Within r2SCAN, TaGe (P2₁3) is found to have a volume per atom of 16.7 Å^3/atom. Ba₂Zn(PO₄)₂ (C2/m) was studied in r2SCAN, where its volume per atom equals 16.2 Å^3/atom. CaMg (Pm3̄m) was studied in r2SCAN, where its volume per atom equals 31.2 Å^3/atom. LiMgNiIn (F-43m) was studied in r2SCAN, where its volume per atom equals 15.6 Å^3/atom. Within r2SCAN+rVV10, LaIn₃S₆ (P2₁/m) is found to have a volume per atom of 22.3 Å^3/atom. Within r2SCAN, fcc samarium metal is found to have a volume per atom of 33.9 Å^3/atom. In the lab, Sm (P63/mmc) shows a volume of 33.79 Å³/atom (diffraction). Within r2SCAN, MgIrF₆ (R3̄) is found to have a volume per atom of 12.5 Å^3/atom. Within r2SCAN+rVV10, cubic sodium monosulfide is found to have a volume per atom of 22.7 Å^3/atom. Experimentally, it has a volume of 23.39 Å³/atom (diffraction). Au₃InBi₂ (Cmcm) was studied in r2SCAN, where its volume per atom equals 24.6 Å^3/atom. Fe6Zn5 (C2/m) was studied in r2SCAN, where its volume per atom equals 13.0 Å^3/atom. Within r2SCAN, Ti₂InN MAX phase is found to have a volume per atom of 14.3 Å^3/atom. MgGaAlS₄ (I4̄) was studied in r2SCAN+rVV10, where its volume per atom equals 21.8 Å^3/atom. Mg₂Cd₃TeS₄ (Cmc2₁) was studied in r2SCAN, where its volume per atom equals 25.9 Å^3/atom. Within r2SCAN, Li₇TaO₆ (P1) is found to have a volume per atom of 8.9 Å^3/atom. sodium hexathiohypodiphosphate (C2/m) was studied in r2SCAN, where its volume per atom equals 22.7 Å^3/atom. Within r2SCAN, Ba2Nb5O9 (P4/mmm) is found to have a volume per atom of 13.4 Å^3/atom. Experiment gives it a volume of 13.29 Å³/atom (diffraction). Within r2SCAN, Cu₇Ge (Fm3̄m) is found to have a volume per atom of 11.9 Å^3/atom. Within HSEsol, Rb₂Pb₂O₃ (I2₁3) is found to have a volume per atom of 23.2 Å^3/atom. strontium manganese diphosphate (P2₁/c) was studied in r2SCAN+U, where its volume per atom equals 13.2 Å^3/atom. Within HSE06, Ti₂VO₄ (Fdd2) is found to have a volume per atom of 10.5 Å^3/atom. Fe₈Pt (I4/mmm) was studied in r2SCAN, where its volume per atom equals 12.2 Å^3/atom. rocksalt lanthanum monoantimonide (spin polarisation off) was studied in r2SCAN+rVV10, where its volume per atom equals 34.9 Å^3/atom. Experiment gives LaSb (Fm-3m) a volume of 34.17 Å³/atom (diffraction). YMn₂Co₄Ge₆ (Cmmm) was studied in r2SCAN, where its volume per atom equals 14.1 Å^3/atom. Within r2SCAN, iron monostannide (P4/mmm) is found to have a volume per atom of 16.6 Å^3/atom. Measurements on FeSn (P6/mmm) find a volume of 18.15 Å³/atom (diffraction).